| formula | symmetry | system | theory | remark | result | experimental value |
|---|---|---|---|---|---|---|
| AgZn$_{2}$GaSe$_{4}$ | No. 121 | - | r2SCAN | - | E$_{f}$ -0.69 eV atom⁻¹ | - |
| (110) Nd$_{3}$Ni$_{2}$Al$_{5}$ surface | No. 127 | without spin polarization | r2SCAN+rVV10 | - | workfunction 2.96 eV | - |
| ZrPtSn | No. 216 | - | HSE06 | - | E$_{f}$ -1.22 eV atom⁻¹ | - |
| Rb$_{4}$HgS$_{3}$ | No. 9 | - | r2SCAN | - | modulus of rigidity 5 GPa; E 13 GPa | - |
| (10-12) ZrNbGa surface | No. 194 | - | r2SCAN | - | workfunction 4.01 eV | - |
| Ag$_{2}$CdSiS$_{4}$ | No. 31 | - | r2SCAN+rVV10 | - | theoretical band gap 1.50 eV | band gap = 2.56 eV (powder, diffuse reflectance) |
| BaV$_{3}$O$_{8}$ | No. 11 | - | r2SCAN+U+rVV10 | - | highest magnetic moment on any atom 0.68 Bohr magnetons; J$_{s}$ 0.00 T; energy by which FM order is favored over the best competing order -2 meV per magnetic atom | - |
| Li4B2O5 | C2/c | - | r2SCAN | - | modulus of rigidity 37 GPa; E 96 GPa | - |
| SrFe$_{2}$O$_{4}$ | No. 14 | - | r2SCAN+U | - | bulk elastic modulus 82 GPa | - |
| L21 YPd$_{2}$In | - | - | r2SCAN+rVV10 | - | density ρ 9.12 g/cm³; atomisation energy per atom 4.84 eV atom⁻¹; N(E$_{F}$) 0.474 per eV per atom | - |
| carbonyl azide (CON$_{6}$) | No. 62 | (112) surface plane | r2SCAN+rVV10 | - | surface energy 0.16 J/m2 | - |
| V$_{2}$Mn$_{4}$Al$_{3}$ | No. 164 | - | r2SCAN | - | atomic volume 13.9 A^3/atom | - |
| Y$_{4}$InN$_{3}$ | No. 194 | - | r2SCAN | - | atomic volume 17.9 A^3/atom | - |
| lead disulfide (PbS$_{2}$) | No. 164 | - | r2SCAN+rVV10 | - | modulus of rigidity 15 GPa; E 40 GPa | - |
| Ni2TiO4 | Fd-3m | - | r2SCAN+U | - | density ρ 5.23 g/cm³; decomposition energy ΔE$_{d}$ (compound minus competing phases) 3 meV atom⁻¹ | - |
| Dy$_{6}$InS$_{4}$ | No. 63 | - | r2SCAN | - | E$_{f}$ -1.81 eV atom⁻¹ | - |
| KCaCl3 | Pm-3m | (211) surface | r2SCAN+rVV10 | perhaps lowered by a distortion | surface energy 0.36 J/m2 | - |
| CrVS$_{3}$ | No. 148 | - | r2SCAN | - | highest magnetic moment on any atom 2.81 Bohr magnetons; J$_{s}$ 0.27 T; energy by which FM order is favored over the best competing order -36 meV per magnetic atom | - |
| Mg2Ni2H5 | P4/mmm | - | PBEsol | - | total magnetic moment per atom 0.00 μB per atom | - |
| vanadyl molybdate (VMoO$_{5}$) | No. 85 | - | r2SCAN+U+rVV10 | - | bulk elastic modulus 38 GPa | - |
| LiNi$_{3}$AlO$_{5}$ | No. 8 | - | r2SCAN+U | - | bulk elastic modulus 189 GPa | - |
| Pr$_{2}$C$_{2}$Te | No. 15 | - | r2SCAN | - | modulus of rigidity 19 GPa; E 52 GPa | - |
| Na$_{2}$PdH$_{4}$ | No. 139 | species: H2, start: crystal | r2SCANh | - | H$_{2}$ release energy 0.64 eV per molecule; mass loss as H$_{2}$ in the first decomposition step 1.29 % | - |
| RaHfO3 | Pm-3m | - | HSE06 | - | theoretical minimum direct band gap 5.25 eV | - |
| Sc$_{2}$Se$_{2}$S | No. 12 | - | HSE06 | - | theoretical minimum direct band gap 2.37 eV | - |
| LiAlGeS4 | I-4 | (101) surface | r2SCAN | may be polar | surface energy 0.66 J/m2 | - |
| YbMnO3 | Pnma | - | HSE06 | - | E$_{f}$ -2.66 eV atom⁻¹ | - |
| calcium acetylide (CaC$_{2}$) | No. 139 | - | AFQMC on cohesion (with the RPA's size correction) | - | AFQMC atomization energy per atom 5.80 eV atom⁻¹; ratio of the correlation contribution to the total cohesive energy 28 % | - |
| germanium monotelluride (GeTe) | No. 62 | - | r2SCAN+rVV10 | - | density ρ 5.87 g/cm³; decomposition energy ΔE$_{d}$ (compound minus competing phases) 57 meV atom⁻¹; atomisation energy per atom 3.29 eV atom⁻¹ | GeTe (R3m): density = 6.2 g/cm³, cohesive energy = 589 kJ/mol, or 3.05 eV per atom (heats of formation) |
| (30-31) Ni3Sn-type Ti$_{3}$In surface | - | - | r2SCAN | - | workfunction 4.18 eV | - |
| CrIr$_{3}$ | No. 221 | - | the RPA on formation and cohesion (on r2SCAN's orbitals) | - | RPA atomization energy per atom 6.60 eV atom⁻¹; formation energy in the random phase approximation -0.259 eV atom⁻¹ | - |
| FeAsO$_{3}$ | No. 62 | - | HSE06 | - | theoretical minimum direct band gap 1.76 eV; density ρ 5.49 g/cm³; decomposition energy ΔE$_{d}$ (compound minus competing phases) 169 meV atom⁻¹ | - |